First-principles data

BaAl2O4 (Ama2), +2% biaxial strain in the (001) plane, other dimensions held by GGA-PBEsol (remark: without LO-TO splitting) -> highest-frequency Γ mode without LO–TO splitting 888 cm-1
Ti<sub>2</sub>VMoC<sub>4</sub> (#160) by SevenNet-l3i5 (machine-learned potential) (remark: without LO-TO splitting) -> highest-frequency Γ mode without LO–TO splitting 738 cm-1
YSc<sub>2</sub>InN<sub>4</sub> (#123) by MACE-MPA-0 (machine-learned potential) (remark: without LO-TO splitting) -> highest-frequency Γ mode without LO–TO splitting 491 cm-1
tungstenite (tungsten disulfide) (#194), +2.25% shear strain between [11-20] and [0001] by BEEF-vdW (remark: without LO-TO splitting) -> highest-frequency Γ mode without LO–TO splitting 425 cm-1; vs expt.: unstrained WS2 (P63/mmc): highest zone-centre phonon 438.3 cm⁻¹ (powder, 300 K, infrared reflectance)
chalcopyrite copper indium sulfide, at 4.5 GPa by GGA-PBEsol (remark: without LO-TO splitting) -> highest-frequency Γ mode without LO–TO splitting 347 cm-1; vs expt.: CuInS2 (I-42d) at ambient pressure: highest zone-centre phonon 328 cm⁻¹ (infrared spectroscopy)
Zr<sub>2</sub>InN (#166) by SevenNet-0 (machine-learned potential) (remark: without LO-TO splitting) -> highest-frequency Γ mode without LO–TO splitting 416 cm-1
Cs2KRbSe2 (P-4m2) by GGA-PBEsol (remark: without LO-TO splitting) -> highest-frequency Γ mode without LO–TO splitting 107 cm-1
Cu<sub>2</sub>ZnI<sub>4</sub> (#111) by GFN1-xTB (tight binding) (remark: without LO-TO splitting) -> highest-frequency Γ mode without LO–TO splitting 186 cm-1
Hf<sub>2</sub>Ti<sub>2</sub>P (#164) by HSEsol (remark: without LO-TO splitting) -> highest-frequency Γ mode without LO–TO splitting 405 cm-1
NbCrN (#129) by GGA-PBEsol (remark: without LO-TO splitting) -> highest-frequency Γ mode without LO–TO splitting 583 cm-1
B2 rhodium aluminide, -1% biaxial strain in the (110) plane by CHGNet 0.3.0 (machine-learned potential) (remark: without LO-TO splitting) -> highest-frequency Γ mode without LO–TO splitting 189 cm-1
ordered In<sub>0.5</sub>Ga<sub>0.25</sub>Al<sub>0.25</sub>P<sub>0.75</sub>Sb<sub>0.25</sub> (#8), +2% biaxial strain in the (001) plane by HSE (remark: without LO-TO splitting) -> highest-frequency Γ mode without LO–TO splitting 374 cm-1
rutile VO2 (P42/mnm) by HSE12s (remark: without LO-TO splitting) -> highest-frequency Γ mode without LO–TO splitting 846 cm-1; vs expt.: VO2 (low-temperature phase, P21/c): highest zone-centre phonon 710 cm⁻¹ (infrared-active, E perpendicular to a_m, infrared spectroscopy)
Sr2CoRuFe2Si4 (C222) by MACE-MPA-0 (machine-learned potential) (remark: without LO-TO splitting) -> highest-frequency Γ mode without LO–TO splitting 351 cm-1
MnGa2S4 (I-4), -1.5% biaxial strain in the (001) plane by GGA-PBEsol (remark: without LO-TO splitting) -> highest-frequency Γ mode without LO–TO splitting 359 cm-1
FePd<sub>2</sub>Cu (#123) by GGA-PBEsol (remark: without LO-TO splitting) -> highest-frequency Γ mode without LO–TO splitting 256 cm-1
zinc oxide (#156) by GGA-PBEsol (remark: without LO-TO splitting) -> highest-frequency Γ mode without LO–TO splitting 543 cm-1; vs expt.: ZnO (P63mc): highest zone-centre phonon 551.7 cm⁻¹ (single crystal, 10 K, inelastic neutron scattering)
ordered Sn<sub>0.5</sub>Si<sub>0.5</sub>Se<sub>2</sub> (#82) by PET-OMat-S (machine-learned potential) (remark: without LO-TO splitting) -> highest-frequency Γ mode without LO–TO splitting 411 cm-1
ordered SrZr<sub>0.5</sub>Ti<sub>0.5</sub>O<sub>3</sub> (#12) by r²SCAN+D3(BJ)-ATM (remark: without LO-TO splitting) -> highest-frequency Γ mode without LO–TO splitting 824 cm-1
CaSn2S3 (P-3m1) by r²SCAN (remark: without LO-TO splitting) -> highest-frequency Γ mode without LO–TO splitting 259 cm-1
Co<sub>2</sub>HfSi<sub>2</sub> (#139), +2% biaxial strain in the (110) plane, other dimensions held by HSE (remark: without LO-TO splitting) -> highest-frequency Γ mode without LO–TO splitting 489 cm-1
nickel phosphorus triselenide (#12) by r²SCAN+rVV10 (remark: not the ground state; without LO-TO splitting) -> highest-frequency Γ mode without LO–TO splitting 505 cm-1
Sr<sub>2</sub>Fe<sub>2</sub>OS<sub>2</sub>F<sub>2</sub> (#139) by HSE12 (remark: without LO-TO splitting) -> highest-frequency Γ mode without LO–TO splitting 496 cm-1
AlB3P3As (Pm) by SevenNet-l3i5 (machine-learned potential) (remark: without LO-TO splitting) -> highest-frequency Γ mode without LO–TO splitting 810 cm-1
Lu3AuO6 (P-1), on the lattice of Lu3CuO6 by SevenNet-l3i5 (machine-learned potential) (remark: without LO-TO splitting) -> highest-frequency Γ mode without LO–TO splitting 668 cm-1
ScCdNi<sub>4</sub> (#216) by r²SCAN (remark: without LO-TO splitting) -> highest-frequency Γ mode without LO–TO splitting 344 cm-1
ordered ZnSn<sub>0.5</sub>Ge<sub>0.5</sub>Sb<sub>2</sub> (#82) by SevenNet-l3i5 (machine-learned potential) (remark: without LO-TO splitting) -> highest-frequency Γ mode without LO–TO splitting 185 cm-1
AlB2-type zirconium diboride (#191), -1.6% uniaxial strain along [1-100] by HSE (remark: without LO-TO splitting) -> highest-frequency Γ mode without LO–TO splitting 852 cm-1
Ag<sub>2</sub>CdSnS<sub>4</sub> (#6), +4.5% uniaxial strain along [100] by r²SCAN (remark: without LO-TO splitting) -> highest-frequency Γ mode without LO–TO splitting 349 cm-1
CsYTe<sub>2</sub> (#164) by PET-OMat-S (machine-learned potential) (remark: without LO-TO splitting) -> highest-frequency Γ mode without LO–TO splitting 171 cm-1
ordered Mg<sub>0.4</sub>Hg<sub>0.6</sub>S<sub>0.8</sub>Te<sub>0.2</sub> (#160) by GGA-PBEsol (remark: without LO-TO splitting) -> highest-frequency Γ mode without LO–TO splitting 360 cm-1
LaPtGa<sub>3</sub> (#107) by PET-OMAD-S (machine-learned potential) (remark: without LO-TO splitting) -> highest-frequency Γ mode without LO–TO splitting 224 cm-1